Computed values

| formula | symmetry | system | method | remark | result | expt. |
|---|---|---|---|---|---|---|
| CsZn2BO3Cl2 | R32 | neutral Cs vacancy, 36-atom cell | PBEsol+D3 | doubtful: the moment doesn't fit the electron count, so bands are partly filled on this k-mesh | calculated largest energy gap near the Fermi level 4.360 eV; calculated occupied-unoccupied gap 0.000 eV | - |
| LaK₂O₆I | Fm3̄m, No. 225 | N_O, x_N = 4.17% | DFT-PBEsol | - | calculated largest energy gap near the Fermi level 1.581 eV; calculated occupied-unoccupied gap 0.000 eV | - |
| Ca2CoCuN2 | Pmmm | - | r²SCAN+rVV10 | - | calculated largest energy gap near the Fermi level 0.428 eV; calculated occupied-unoccupied gap 0.428 eV | - |
| SiBi₄Te₇ | P3̄m1, No. 164 | - | TASK | - | calculated largest energy gap near the Fermi level 0.979 eV; calculated occupied-unoccupied gap 0.979 eV | - |
| ReCl₂Br₂ | Immm, No. 71 | - | r²SCAN+rVV10 | - | calculated largest energy gap near the Fermi level 1.228 eV; calculated occupied-unoccupied gap 1.228 eV | - |
| cubic perovskite CaCsH₃ | - | - | HSE06@PBE | - | calculated largest energy gap near the Fermi level 4.379 eV; calculated occupied-unoccupied gap 4.379 eV | - |
| Ti₃SiO₈ | P2/m, No. 10 | - | DD-RSH-CAM | - | calculated largest energy gap near the Fermi level 4.102 eV; calculated occupied-unoccupied gap 4.102 eV | - |
| ZnCu₂SiS₄ | Pmn2₁, No. 31 | W_Si, site fraction 1/4 | GW (G₀W₀@r²SCAN) | - | calculated largest energy gap near the Fermi level 1.264 eV; calculated occupied-unoccupied gap 1.264 eV | undoped ZnCu2SiS4 (orthorhombic, wurtzite-derived, Pmn21): band gap = 3.04 eV |
| orthorhombic GaAgS₂ | - | Cl_S (site 2 of 2), site fraction 1/16 | DD-RSH-CAM | - | calculated largest energy gap near the Fermi level 1.575 eV; calculated occupied-unoccupied gap 0.739 eV; total spin moment m_s of the cell 1 μ_B; largest local spin magnetic moment μ_spin 0.255 μ_B | GaAgS2 (Pna21): band gap = 2.7 eV (nanostructure, 295 K, optical absorption) |
| AuScBaS₃ | Cmcm, No. 63 | neutral V_S (3-fold site), simulation box of 36 atoms | GW (G₀W₀@r²SCAN) | - | calculated largest energy gap near the Fermi level 2.291 eV; calculated occupied-unoccupied gap 2.291 eV | - |
| AgAuK₂O₄ | Pm, No. 6 | Hg_Ag, site fraction 1/4 | rMS-RPBEl | - | calculated largest energy gap near the Fermi level 0.702 eV; calculated occupied-unoccupied gap 0.702 eV | - |
| HPb₂PF₁₀ | P1̄, No. 2 | O_F (site 3 of 5), x_O = 5% | DD-RSH-CAM | doubtful | calculated largest energy gap near the Fermi level 6.583 eV | - |
| 3R-MoS2 | R3m | Rh substituting for Mo, 1 in 16 | sX-LDA | - | calculated largest energy gap near the Fermi level 0.754 eV; calculated occupied-unoccupied gap 0.754 eV; total spin moment m_s of the cell 3 μ_B; largest local spin magnetic moment μ_spin 0.663 μ_B | - |
| β-GaSe | P63/mmc | Na substituting for Se, 1 in 16 | RS-DDH | doubtful | calculated largest energy gap near the Fermi level 0.472 eV; total spin moment m_s of the cell 0.500 μ_B; largest local spin magnetic moment μ_spin 0.049 μ_B | undoped GaSe (P63/mmc): band gap = 2.0 eV |
| Cd₂Pb₃S₅ | C2/m, No. 12 | In_Pb (site 1 of 2), site fraction 1/9 | hybrid DFT (HSE06) | - | calculated largest energy gap near the Fermi level 1.071 eV; calculated occupied-unoccupied gap 0.000 eV | - |
| PtK₃H₅ | P4/mbm, No. 127 | - | DFT (r2SCAN) | - | calculated largest energy gap near the Fermi level 3.445 eV; calculated occupied-unoccupied gap 3.445 eV | - |
| stannite-type CdCu₂SiTe₄ | - | Se_Cu, site fraction 1/8 | revPBE0 | doubtful | calculated largest energy gap near the Fermi level 1.351 eV; calculated occupied-unoccupied gap 1.351 eV | - |
| ordered Mg₀.₁₂₅Zn₀.₈₇₅S₀.₈₇₅Se₀.₁₂₅ | P3m1, No. 156 | neutral V_S (site 7 of 7), simulation box of 48 atoms | DD-r²SCANH | - | calculated largest energy gap near the Fermi level 3.100 eV; calculated occupied-unoccupied gap 3.100 eV | - |
| CaSc2O4 | I41/amd | H substituting for O, 1 in 16 | LAK | - | calculated largest energy gap near the Fermi level 4.561 eV; calculated occupied-unoccupied gap 0.000 eV | - |
| SnIn₂CaO₆ | R3, No. 146 | - | DD-r²SCANH | - | calculated largest energy gap near the Fermi level 4.245 eV; calculated occupied-unoccupied gap 4.245 eV | - |
| wurtzite CdTe | P6₃mc, No. 186 | Cu_Cd, site fraction 1/18 | hybrid DFT (HSE06) | - | calculated largest energy gap near the Fermi level 1.476 eV; calculated occupied-unoccupied gap 0.000 eV | CdTe (P63mc): band gap = 1.47 eV (film, UV-Vis absorption) |
| ordered Ga₀.₇₅Al₀.₂₅P | C222₁, No. 20 | Si_Ga (site 1 of 2), site fraction 1/12 | hybrid DFT (HSE06) | - | calculated largest energy gap near the Fermi level 2.143 eV; calculated occupied-unoccupied gap 0.000 eV | - |
| TiGaCr₃Se₈ | R3m, No. 160 | - | B3LYP | - | calculated largest energy gap near the Fermi level 1.059 eV; calculated occupied-unoccupied gap 1.059 eV; largest local spin magnetic moment μ_spin 3.022 μ_B | - |
| In₂ScYN₄ | P2/m, No. 10 | - | EV93 | - | calculated largest energy gap near the Fermi level 2.017 eV; calculated occupied-unoccupied gap 2.017 eV | - |